{"compound": "La2O", "space_group": "P63mc", "method": "r²SCAN", "computed band-gap energy [eV]": 0.00}
{"compound": "In4N3As", "space_group": "P3m1", "system": "-1.2% strain applied along the [0001] axis", "method": "HISS", "atomic volume [Å³ per atom]": 17.6}
{"compound": "ordered Mg0.5Cd0.25Zn0.25Se", "space_group": "P-4m2", "method": "DSH", "computed minimum direct energy gap [eV]": 3.338}
{"compound": "PdIn2", "space_group": "P4/mmm", "method": "HSE06", "density of states N(E) averaged over approximately EF ± 0.2 eV [states/eV per atom]": 0.329, "average band velocity magnitude at EF [10⁵ m/s]": 11.21}
{"compound": "Lu2RuNi3", "space_group": "R-3m", "method": "r²SCAN+rVV10", "atomic volume [Å³ per atom]": 14.8}
{"compound": "CdAlPS", "space_group": "R3m", "method": "PBEsol", "remark": "without LO-TO splitting", "maximum zone-center phonon frequency (no LO-TO splitting) [cm⁻¹]": 422}
{"compound": "ZrTe2S", "space_group": "P21/m", "method": "mBEEF", "density of states N(E) averaged over approximately EF ± 0.2 eV [states/eV per atom]": 0.170}
{"compound": "BaSnS3", "space_group": "C2/m", "method": "HSE06", "remark": "without LO-TO splitting", "maximum zone-center phonon frequency (no LO-TO splitting) [cm⁻¹]": 353}
{"compound": "ZrTi2Pd3Zn6", "space_group": "Imm2", "method": "PET-MAD-S 1.6 (machine-learned potential)", "atomic volume [Å³ per atom]": 15.0}
{"compound": "TlFeS2", "space_group": "C2/m", "method": "PBEsol+DMFT", "remark": "not the ground state", "computed band-gap energy [eV]": 0.00}
{"compound": "HgBiSb", "space_group": "P3m1", "method": "AM05", "atomic volume [Å³ per atom]": 29.1}
{"compound": "HfScZn2", "space_group": "Fm-3m", "method": "r²SCAN", "density of states N(E) averaged over approximately EF ± 0.2 eV [states/eV per atom]": 0.806, "average band velocity magnitude at EF [10⁵ m/s]": 2.726, "polarization-averaged intraband plasma energy [eV]": 3.360, "direction-averaged ρλ [10⁻¹⁶ Ω m²]": 15.32}
{"compound": "AgCuAl2O4", "space_group": "P-6m2", "system": "-1% biaxial strain in the (0001) plane", "method": "PBEsol", "computed minimum direct energy gap [eV]": 1.975}
{"compound": "La3Y3Li3Mg2Al", "space_group": "Imm2", "method": "HSEsol", "computed band-gap energy [eV]": 0.00}
{"compound": "IrB", "space_group": "Cmcm", "method": "vdW-DF-cx", "atomic volume [Å³ per atom]": 10.4}
{"compound": "BaLaCd2Zn2", "space_group": "P-3m1", "method": "PBEsol", "atomic volume [Å³ per atom]": 26.7}
{"compound": "As2CuO4", "space_group": "P4/ncc", "method": "SevenNet-0 (machine-learned potential)", "remark": "not the ground state", "C44 [GPa]": 9.02, "Poisson's ratio (Voigt–Reuss–Hill average)": 0.358}
{"compound": "Ti2Ta4N3", "space_group": "Cm", "method": "HSE06", "remark": "doubtful: it includes the strain energy of another functional's geometry", "formation energy [eV atom⁻¹]": -1.20}
{"compound": "Mg2ScWS6", "space_group": "R3", "method": "PET-OMAD-S (machine-learned potential)", "bulk modulus B0 [GPa]": 82}
{"compound": "Ca2LaGaN", "space_group": "P4/mmm", "method": "HSE06", "formation energy [eV atom⁻¹]": -0.72}
{"compound": "Hf2TiS6", "space_group": "P-3m1", "system": "+1% (0001) biaxial strain", "method": "HSE06+D3", "remark": "without LO-TO splitting", "maximum zone-center phonon frequency (no LO-TO splitting) [cm⁻¹]": 365}
{"compound": "gamma-CsPbI3", "space_group": "Pnma", "system": "-0.8% uniaxial strain along [100]", "method": "CHGNet 0.3.0+D3(BJ) (machine-learned potential)", "remark": "without LO-TO splitting", "maximum zone-center phonon frequency (no LO-TO splitting) [cm⁻¹]": 92}
{"compound": "ordered In0.5Ga0.5S0.75Se0.25", "space_group": "R3m", "system": "+2% (0001) biaxial strain, out-of-plane dimension fixed", "method": "r²SCAN+D3(BJ)", "strain energy per atom [meV/atom]": 7.038, "average in-plane stress (tensile positive) [GPa]": 2.183}
{"compound": "Be2Pb5S4Se3", "space_group": "R3m", "method": "BEEF-vdW", "remark": "doubtful: it includes the strain energy of another functional's geometry", "formation energy [eV atom⁻¹]": -0.40}
{"compound": "Sc2FeCuCo4C2", "space_group": "I4/mmm", "method": "SevenNet-l3i5 (machine-learned potential)", "ΘD (elastic) [K]": 455.0}
{"compound": "NaTlIn2Cl4", "space_group": "P2/m", "method": "PBEsol", "remark": "without LO-TO splitting", "maximum zone-center phonon frequency (no LO-TO splitting) [cm⁻¹]": 170}
{"compound": "Li2HgSnSeTe3", "space_group": "Cm", "method": "PBEsol", "harmonic mean of the directional hole effective masses [m_e]": 0.253, "Voigt–Reuss–Hill shear modulus [GPa]": 10.26, "Hill-averaged Young's modulus [GPa]": 27.50, "Poisson's ratio (Voigt–Reuss–Hill average)": 0.340, "longitudinal wave speed cL in a polycrystal [km s⁻¹]": 2.782}
{"compound": "FeCo4Ni", "space_group": "P3m1", "method": "PBEsol+DMFT", "computed band-gap energy [eV]": 0.00}
{"compound": "CaO", "system": "at a pressure of 8 GPa", "method": "rigid-ion Morse (force field)", "atomic volume [Å³ per atom]": 12.9, "observed": "CaO (Fm-3m) at ambient pressure: volume = 13.91 Å³/atom (diffraction)"}
{"compound": "Ti4NiAg", "space_group": "P4/mmm", "method": "HSE06", "density of states N(E) averaged over approximately EF ± 0.2 eV [states/eV per atom]": 0.520}
{"compound": "Ba2LaS3", "space_group": "P-3m1", "method": "PET-OMat-S (machine-learned potential)", "bulk modulus B0 [GPa]": 52}
{"compound": "ordered In0.25Ga0.25Al0.5N", "space_group": "I-4", "method": "HSE06", "computed band-gap energy [eV]": 3.32}